{"formula": "tetragonal Mn2FeZn", "sg": "P4/mmm, #123", "xc": "DFT-PBEsol", "volume per atom [Å³ per atom]": 11.6}
{"formula": "Ge3Sn", "sg": "P-4m2", "xc": "optPBE-vdW", "volume per atom [Å³ per atom]": 27.2}
{"formula": "AgCuAl6", "sg": "Fm-3m", "xc": "DFT (LDA)", "volume per atom [Å³ per atom]": 15.2}
{"formula": "B2 VRu", "sg": "Pm-3m", "case": "+1.5% uniaxial strain along [111]", "xc": "LAK", "volume per atom [Å³ per atom]": 13.9, "lab value": "unstrained VRu (Pm-3m): volume 13.37 Å³/atom (diffraction)"}
{"formula": "trigonal Cs2HfF6", "sg": "P-3m1, #164", "xc": "DFT (r2SCAN)", "volume per atom [Å³ per atom]": 19.5, "lab value": "volume 19.65 Å³/atom (diffraction)"}
{"formula": "hexagonal BaLiSn", "sg": "P63/mmc, #194", "xc": "MACE-MPA-0 (machine-learned potential)", "volume per atom [Å³ per atom]": 33.9}
{"formula": "tetragonal MoAuAl", "sg": "I4mm, #107", "xc": "PET-OMAD-S (machine-learned potential)", "volume per atom [Å³ per atom]": 15.4}
{"formula": "tetragonal In3Ga5Sb8", "sg": "I-4m2, #119", "xc": "DFT-PBEsol", "volume per atom [Å³ per atom]": 30.8}
{"formula": "tetragonal BaS3", "sg": "P-421m, #113", "xc": "hybrid DFT (HSE06)", "volume per atom [Å³ per atom]": 25.1, "lab value": "BaS3 (P21212): volume 24.16 Å³/atom (diffraction)"}
{"formula": "Sc3InN4", "sg": "Cmmm", "xc": "DFT-PBEsol", "volume per atom [Å³ per atom]": 11.5}
{"formula": "tetragonal CdHgTe2", "sg": "P-4m2, #115", "case": "superlattice period 1 + 1", "xc": "DFT (LDA)", "volume per atom [Å³ per atom]": 33.4}
{"formula": "trigonal Al4B2As3Sb3", "sg": "P3m1, #156", "xc": "PET-OMat-S (machine-learned potential)", "volume per atom [Å³ per atom]": 23.5}
{"formula": "rhombohedral BaSrAsI", "sg": "R3m, #160", "case": "+1.6% equibiaxial strain in (11-20)", "xc": "MACE-MPA-0 (machine-learned potential)", "volume per atom [Å³ per atom]": 40.4}
{"formula": "cubic Laves phase TiCr2", "case": "+3% equibiaxial strain in (001)", "xc": "DFT (r2SCAN)", "volume per atom [Å³ per atom]": 13.6, "lab value": "unstrained TiCr2 (P63/mmc): volume 14.05 Å³/atom (diffraction)"}
{"formula": "orthorhombic Ba2ZnO3", "sg": "Pnma, #62", "xc": "r2SCAN+D3(BJ)-ATM", "volume per atom [Å³ per atom]": 17.0, "lab value": "Ba2ZnO3 (C2/c): volume 17.36 Å³/atom (diffraction)"}
{"formula": "Mg3Pd2CuGa3", "sg": "P-62m", "xc": "AM05", "volume per atom [Å³ per atom]": 15.8}